DFT results

At the GGA-PBEsol level, B2MnNb2 (space group P4/mbm, #127) (FM spin arrangement) shows a heat of formation of -0.7 eV atom⁻¹.

At the vdW-DF-C09 level, PbSe5Sn4 (space group I4/mmm, #139) (+1.5% [100] uniaxial strain) shows a calculated band gap Eg of 0.0 eV.

According to PBEsol+D3, diamond (C) (biaxial ε∥ = -0.5%, (001) plane) has a me* of 0.39 m_0. Measurements on unstrained C (diamond, Fd-3m) find an electron mass of 0.386 m_e (single crystal, conductivity, time-resolved cyclotron resonance).

According to PET-MAD-S 1.6 (machine-learned potential), PbCdSeTe (space group R3m) (-0.5% biaxial strain in the (0001) plane) has a strain energy per atom of 0.373 meV atom⁻¹ and an average in-plane normal stress (+ tensile, − compressive) of -0.400 GPa.

According to SevenNet-0 (machine-learned potential), ordered Mg2Hf0.5Ti0.5O4 (space group P2221, #17) (biaxial ε∥ = +1.6%, (001) plane) has a strain energy per atom of 3.396 meV atom⁻¹ and an average in-plane normal stress (+ tensile, − compressive) of 2.902 GPa.

According to optB86b-vdW, Ru4CoNiAl6 (space group Cmmm) (+2% biaxial strain in the (001) plane) (remark: doubtful) has a DOS within ~0.4 eV of EF of 0.535 states/eV per atom, a spin polarization around the Fermi energy of -4.64 % and a maximum spin magnetic moment on a single atom of 0.190 μ_B.

According to r2SCAN+D3(BJ), MoSe8TiW2 (space group Pmm2, #25) (biaxial ε∥ = -1%, (010) plane) has a DOS within ~0.4 eV of EF of 0.246 states/eV per atom, a strain energy per atom of 3.116 meV atom⁻¹ and an average in-plane normal stress (+ tensile, − compressive) of -2.282 GPa.

At the r²SCAN level, Cu3Ni3Sn2 (space group Pmm2, #25) (biaxial ε∥ = +3%, (100) plane) shows a DOS within ~0.2 eV of EF of 0.514 states/eV per atom, a strain energy per atom of 14.96 meV atom⁻¹ and an average in-plane normal stress (+ tensile, − compressive) of 5.827 GPa.

At the revTPSS level, ordered Hf0.5Zr0.5O2 (space group Pmmn, #59) (under biaxial strain of -3% in the (001) plane, other dimensions fixed) shows a me* of 0.96 m_0.

According to r²SCAN, CN3Nb4 (space group Pm-3m, #221) has a bulk modulus B0 of 322 GPa.

According to r²SCAN, N2NbZr (space group P4/mmm, #123) (biaxial ε∥ = -1.5%, (001) plane) has a calculated band gap Eg of 0.0 eV.

At the RPBE level, SiAl2 (space group P6222) shows a DOS within ~0.2 eV of EF of 0.417 states/eV per atom.

At the GGA-PBE level, CsCl-type CoZr shows a mean atomic volume of 16 Å³ per atom. When it is measured, the volume is 16.29 Å³/atom (diffraction).

At the rigid-ion Morse (force field) level, O3SrTi (space group P4/mbm, #127) (biaxial ε∥ = +1.6%, (110) plane) shows a mean atomic volume of 12 Å³ per atom. In experiments on unstrained O3SrTi (Pm-3m), the volume is 11.91 Å³/atom (diffraction).

According to CHGNet 0.3.0 (machine-learned potential), MgPbSeTe (space group P3m1, #156) has a mean atomic volume of 34 Å³ per atom.

At the PET-OMat-S+D3(BJ) (machine-learned potential) level, ordered In0.5Ga0.5As (space group P3m1, #156) shows a lowest zone-centre optic mode frequency (negative when imaginary) of 40.08 cm^-1.

At the GGA-PBEsol level, CoNiPbS4 (space group Cm, #8) shows a heat of formation of -0.3 eV atom⁻¹.

According to PET-OMat-S+D3(BJ) (machine-learned potential), ordered AlTe0.5Se0.25S0.25 (space group P3m1, #156) has a mean atomic volume of 27 Å³ per atom.

According to DFT-LDA, ordered WSe0.75Te1.25 (space group P3m1, #156) has a calculated direct gap Eg,dir of 0.884 eV.

According to SevenNet-l3i5 (machine-learned potential), Cu2SiO4 (space group I-42m) (remark: not the ground state) has a mean atomic volume of 12 Å³ per atom.

According to PBE+U, CoNa2NiO4 (space group Pc, #7) has a mean atomic volume of 14 Å³ per atom.

At the PET-OMAD-S (machine-learned potential) level, HfNTi (space group Pmn21, #31) shows a heat of formation of -1.4 eV atom⁻¹.

According to GGA-PBEsol, P2Ru2Y (space group I4/mmm, #139) has a DOS within ~0.2 eV of EF of 0.386 states/eV per atom.

At the GGA-PBEsol level, GaInO3 (space group P63/mmc, #194) shows a harmonic mean of the directional hole effective masses of 1.505 m_0.